C10H6Cl2AuI4N2 [P-1] | HSE06+D3(BJ) | atomic volume 17 Å^3/atom
MoNi3Co2 intermetallic [P-6m2] | MACE-MPA-0 (machine-learned potential) | atomic volume 12 Å^3/atom
Nb3Al2Mo4 intermetallic [P-3m1] | PBEsol | atomic volume 16 Å^3/atom
PdPt2AsTe [P21/m] | PET-OMat-S (machine-learned potential) | atomic volume 20 Å^3/atom
hexagonal SrNiO3 [P63/mmc], -3% uniaxial strain along [1-100] | r2SCAN | atomic volume 12 Å^3/atom
hafnium nickel arsenide (HfNi2As2) [I4/mmm] | PBEsol | atomic volume 15 Å^3/atom
C8H8Br4 [P21/c] | rVV10 | atomic volume 13 Å^3/atom [experiment: volume 13.40 Å³/atom (173 K, diffraction)]
PdPt3Sn8 intermetallic [Pm-3m] | TM | atomic volume 22 Å^3/atom